DFT results

Formula  Space group  System  Functional  Volume [Å³/atom]  lab value
CrCuTe<sub>4</sub>  P2/m  -3% biaxial strain in the (100) plane  MACE-MPA-0 (machine-learned potential)  25.8  -
ordered Hf<sub>0.5</sub>Zr<sub>1.5</sub>Pt  P4mm  -  PET-OMat-S (machine-learned potential)  19.9  -
NbNi<sub>2</sub>Si<sub>2</sub>  I4/mmm  -  PET-OMat-S (machine-learned potential)  13.0  -
W2Co3Al  Cmmm  -  PET-OMat-S (machine-learned potential)  12.7  -
KSe  P6<sub>3</sub>/mmc  -  r²SCAN+D3(BJ)  32.9  -
SrAgBi  I4<sub>1</sub>md  at 2 GPa  WC  29.2  SrAgBi (P63/mmc) at ambient pressure: volume = 29.10 Å³/atom (diffraction)
Al<sub>6</sub>Si<sub>5</sub>  R-3c  -1.6% biaxial strain in the (0001) plane  DFT (PBEsol)  18.6  -
Rb<sub>3</sub>Ag<sub>3</sub>Sb<sub>2</sub>  R-3m  -  PET-OMat-S+D3(BJ) (machine-learned potential)  32.6  -